Within MACE-MPA-0 (machine-learned potential), MgS (space group P63mc) is found to have an average volume per atom of 23.2 Å³/atom. In the lab, MgS (Fm-3m) shows a volume of 17.61 Å³/atom (diffraction).
Ge2Si (space group P3m1) was studied in GGA-PBE, where its average volume per atom equals 22.7 Å³/atom.
Within GGA-PBE, WMoGe2Si2 (space group Amm2) (+2% biaxial strain in the (001) plane) (remark: doubtful) is found to have an average DOS within approximately ±0.2 eV of the Fermi level of 0.144 states/eV per atom.
Within DFT-LDA, LiSbO2 (space group P3m1) is found to have a mh* (harmonic average over directions) of 0.132 m₀.
Co4B3 (space group C2/c) was studied in r2SCAN meta-GGA (remark: doubtful: it includes the strain energy of another functional's geometry), where its formation energy from the elements equals -0.18 eV per atom.
CaZn2P2 (space group P-3m1) (+1.5% biaxial strain parallel to (11-20), zero out-of-plane strain) was studied in GGA-PBEsol (remark: without LO-TO splitting), where its highest Γ-point phonon frequency equals 288 1/cm.
Within bond-order (force field), Cd2SeTe (space group P3m1) is found to have an average volume per atom of 30.7 Å³/atom.
Within HSE06@PBE, a sheet of Ga3Se2S (+1.5% biaxial strain in its plane) is found to have an electron affinity of 3.96 eV.
wurtzite AlP (space group P63mc) was studied in r2SCAN meta-GGA, where its average volume per atom equals 20.6 Å³/atom.
Within DFT-LDA, InGaAl2O6 (space group Cm) (uniaxial strain ∥ [001]: +1.5%) (remark: doubtful) is found to have a mh* (harmonic average over directions) of 1.127 m₀.
Within GGA-PBE, GeC (space group Cm) (remark: doubtful) is found to have an average DOS within approximately ±0.2 eV of the Fermi level of 0.230 states/eV per atom.
cubic antiperovskite Mn3InC was studied in r2SCAN+rVV10, where its magnetic moment per atom equals 1.97 Bohr magnetons per atom.
Zr2WSiO8 (space group R3m) was studied in r2SCAN meta-GGA (remark: doubtful: a missing or small moment may come from starting with too little spin, or none), where its average DOS within approximately ±0.4 eV of the Fermi level equals 0.342 states/eV per atom.
TaVS5 (space group I4mm) was studied in GGA-PBE, where its average volume per atom equals 31.8 Å³/atom.
Ta3Ga2 (space group P4/mbm) was studied in PET-OMat-S (machine-learned potential), where its formation energy from the elements equals -0.26 eV per atom.
A sheet of GeSe was studied in RPBE (remark: doubtful: it relaxed to a cell whose proportions differ from the given one's by over 8%), where its lowest zone-center optical phonon frequency (negative if imaginary) equals 54.54 1/cm.